Q: What does HSE06 give for HfVAl2 (space group I4/mmm)?
A: The V/N is 16.4 Å³ per atom.

Q: What does PET-MAD-S 1.6 (machine-learned potential) give for cubic BaF2 (space group Fm-3m) (started as C2/m)?
A: The V/N is 19.8 Å³ per atom.
As measured, it has a volume of 19.86 Å³/atom (diffraction).

Q: What does PBEsol give for Mg3ZnGe4O12 (space group C2)?
A: The V/N is 11.0 Å³ per atom.

Q: What does MACE-MPA-0 (machine-learned potential) give for RbLi₂ScSb₂ (space group P3̄m1, trigonal)?
A: The V/N is 27.4 Å³ per atom.